Within TPSS, a neutral C$_{\mathrm{Al}}$ center (4-fold site) in rhombohedral aluminium carbide (under -1.5% of biaxial strain in the (0001) plane, 28-atom cell) (remark: doubtful: the moment doesn't fit the electron count, so bands are partly filled on this k-mesh) is found to have a calculated largest spacing between adjacent energy levels near the Fermi level of 0.629 eV and a calculated energy gap between occupied and unoccupied states of 0.000 eV. When undoped Al4C3 (R-3m) is measured, the band gap is 2.3 eV (single crystal, optical absorption).

Within LDA, α-cristobalite germanium oxide [P4$_{1}$2$_{1}$2, #92] is found to have a calculated largest spacing between adjacent energy levels near the Fermi level of 2.870 eV and a calculated energy gap between occupied and unoccupied states of 2.870 eV. Measurements on GeO2 (rutile, P42/mnm) find a band gap of 4.6 eV.

An I-on-Se substitution in Zn3SSeTe [No. 156] (1 of 4 replaced) was studied in LAK, where its calculated largest spacing between adjacent energy levels near the Fermi level equals 1.015 eV and its calculated energy gap between occupied and unoccupied states equals 0.000 eV.

Within GFN1-xTB (tight binding), a neutral Li interstitial in SiC [R3m] (under +2% of biaxial strain in the (111) plane, 54-atom cell) is found to have a calculated largest spacing between adjacent energy levels near the Fermi level of 1.876 eV and a calculated energy gap between occupied and unoccupied states of 0.000 eV. As measured, undoped SiC (α (hexagonal), P63mc) has a band gap of 2.9 eV.

Within LDA, a neutral V$_{\mathrm{Mg}}$ center (site 1 of 2) in monoclinic Mg$_{2}$CdHgTe$_{4}$ [Pm, #6] (32-atom cell) is found to have a calculated largest spacing between adjacent energy levels near the Fermi level of 0.840 eV and a calculated energy gap between occupied and unoccupied states of 0.000 eV.

A Si$_{\mathrm{P}}$ center (next to 1 B) in rhombohedral Al$_{3}$B$_{2}$P$_{2}$As$_{3}$ [R3m, #160] (1 in 6) was studied in HSE06, where its calculated largest spacing between adjacent energy levels near the Fermi level equals 1.058 eV and its calculated energy gap between occupied and unoccupied states equals 0.000 eV.

Within HSE06@PBE, orthorhombic NaInOS [Pmm2, #25] is found to have a calculated largest spacing between adjacent energy levels near the Fermi level of 1.079 eV and a calculated energy gap between occupied and unoccupied states of 1.079 eV.

Within HSE06, a neutral V$_{\mathrm{Mo}}$ center in a sheet of WMoS$_{4}$ (36-atom cell) (remark: doubtful) is found to have a calculated largest spacing between adjacent energy levels near the Fermi level of 0.692 eV.

A Sb$_{\mathrm{Te}}$ center (site 5 of 5) in monoclinic W$_{2}$Mo$_{2}$Te$_{5}$Se$_{3}$ [Cm, #8] (10% Sb) was studied in r2SCAN, where its calculated largest spacing between adjacent energy levels near the Fermi level equals 0.409 eV and its calculated energy gap between occupied and unoccupied states equals 0.000 eV.

A neutral Si$_{\mathrm{Ge}}$ center (site 1 of 3) in rhombohedral Ge$_{3}$Si [R$\bar{3}$m, #166] (72-atom cell) was studied in PBE, where its calculated largest spacing between adjacent energy levels near the Fermi level equals 0.271 eV and its calculated energy gap between occupied and unoccupied states equals 0.271 eV.

Cu substituting for Zn (site 2 of 3) in BeZn3O4 [Cm] (8.33% Cu) was studied in PBE, where its calculated largest spacing between adjacent energy levels near the Fermi level equals 0.633 eV and its calculated energy gap between occupied and unoccupied states equals 0.000 eV.

rhombohedral Mg$_{2}$SnGeO$_{6}$ [R3, #146] was studied in HSE06@PBE, where its calculated largest spacing between adjacent energy levels near the Fermi level equals 4.885 eV and its calculated energy gap between occupied and unoccupied states equals 4.885 eV.